According to DFT (LDA), Sc6CrIr5 [Immm, no. 71] has a magnetization M of 0.2 Bohr magnetons per atom. According to DFT-r2SCAN, Rb2FeSe2 [Ibam] has a magnetization M of 0.8 Bohr magnetons per atom. According to PBEsol+SOC, TlUF6 [R-3, no. 148] has a magnetization M of 0.1 Bohr magnetons per atom. At the DFT-HSE06 level, Mn3S2Te [P63mc, no. 186] (on the lattice of Mg3S2Te) shows a magnetization M of 2.5 Bohr magnetons per atom. According to DFT (LDA), NbNi7 [Fm-3m] has a magnetization M of 0.0 Bohr magnetons per atom. At the DFT-r2SCAN level, Nb4W2CoNi [R-3m, no. 166] shows a magnetization M of 0.3 Bohr magnetons per atom. According to TM, L21 Co2FeAl (+2.4% biaxial strain in the (110) plane) has a magnetization M of 1.2 Bohr magnetons per atom. Experimentally, unstrained Co2FeAl (Fm-3m) has a saturation moment per atom of 1.175 μB (polycrystal, 10 K, M-H loop). At the vdW-DF-cx level, CrGaAl2 [I4/mmm, no. 139] shows a magnetization M of 0.0 Bohr magnetons per atom. At the DFT-PBEsol level, MnGaAl [P42/mmc] shows a magnetization M of 0.4 Bohr magnetons per atom. At the DFT-PBEsol level, La2NiZrO6 [R-3, no. 148] (on the lattice of La2NiTiO6) shows a magnetization M of 0.2 Bohr magnetons per atom. At the optPBE-vdW level, Fe2Pd7 [P-62m, no. 189] shows a magnetization M of 0.9 Bohr magnetons per atom. At the DFT-r2SCAN level, Co5Ge3 [Cmmm, no. 65] (-1.2% biaxial strain in the (010) plane) shows a magnetization M of 0.2 Bohr magnetons per atom. At the DFT-PBEsol level, FePd8Cu2 [C2/m, no. 12] (-1% biaxial strain in the (001) plane) shows a magnetization M of 0.5 Bohr magnetons per atom. At the DFT-PBEsol level, FeCo2Ge4 [C2/m, no. 12] (+1.6% biaxial strain in the (001) plane) shows a magnetization M of 0.1 Bohr magnetons per atom. At the DFT-PBEsol level, Mn3N2 [I4/mmm, no. 139] (-1.5% uniaxial strain along [001]) (remark: not the ground state) shows a magnetization M of 1.3 Bohr magnetons per atom. According to DFT-HSE06, LaRh2O6 [P-31m] (-2.4% biaxial strain in the (10-10) plane) has a magnetization M of 0.3 Bohr magnetons per atom. At the DFT-PBEsol level, Mn3Sn2 [Pnma, no. 62] (+1.8% shear strain between [100] and [010]) shows a magnetization M of 1.3 Bohr magnetons per atom. According to DFT-r2SCAN, TiNbCo3Al3 [Pmm2] (remark: doubtful) has a magnetization M of 0.4 Bohr magnetons per atom. According to DFT-r2SCAN, MnCo2Al [Fm-3m] (-1.5% biaxial strain in the (001) plane) has a magnetization M of 1.1 Bohr magnetons per atom. Experiment gives unstrained MnCo2Al (Fm-3m) a saturation moment per atom of 1 μB. According to WC, Fe3GaAl2 [P4/mmm, no. 123] (remark: doubtful) has a magnetization M of 0.4 Bohr magnetons per atom. At the OFR2 level, CoAu5 [P4/mmm, no. 123] (+1.5% biaxial strain in the (001) plane) shows a magnetization M of 0.3 Bohr magnetons per atom. At the DFT (LDA) level, BaLaMn2S5 [P4/mmm, no. 123] shows a magnetization M of 0.7 Bohr magnetons per atom. At the DFT-PBEsol level, Fe2Co3 [R-3m, no. 166] shows a magnetization M of 2.1 Bohr magnetons per atom. At the DFT-HSE06 level, CrV2MoO6 [R3, no. 146] (-2.4% biaxial strain in the (0001) plane) (remark: doubtful) shows a magnetization M of 0.0 Bohr magnetons per atom.